Calculated properties

MACE-MPA-0 (machine-learned potential) run on RuHf₁₁ in Immm finished: atomic volume = 21.5 Å³ per atom
AM05 run on rocksalt CrC, -2% (001) biaxial strain finished: atomic volume = 7.9 Å³ per atom
DFT-PBEsol run on ordered Cu₃Si₀.₅Ge₀.₅ in Pmm2, ε_[100] = -3%, uniaxial finished: atomic volume = 11.9 Å³ per atom
DFT-PBEsol run on BaSiF₆ in R3̄ finished: atomic volume = 14.0 Å³ per atom; vs measured: BaSiF6 (R-3m): volume = 13.08 Å³/atom (diffraction)
SevenNet-l3i5+D3(BJ) (machine-learned potential) run on ordered InSb₀.₅As₀.₅ in P4̄m2 finished: atomic volume = 31.7 Å³ per atom
DFT-PBEsol run on Sc₃C₂ in R3̄m, under an applied pressure of 5 GPa finished: atomic volume = 15.3 Å³ per atom
DFT (r2SCAN) run on WGd₂O₆ in I4̄2m finished: atomic volume = 14.9 Å³ per atom
vdW-DF2 run on Zn₅RuSc in P4/mmm finished: atomic volume = 18.3 Å³ per atom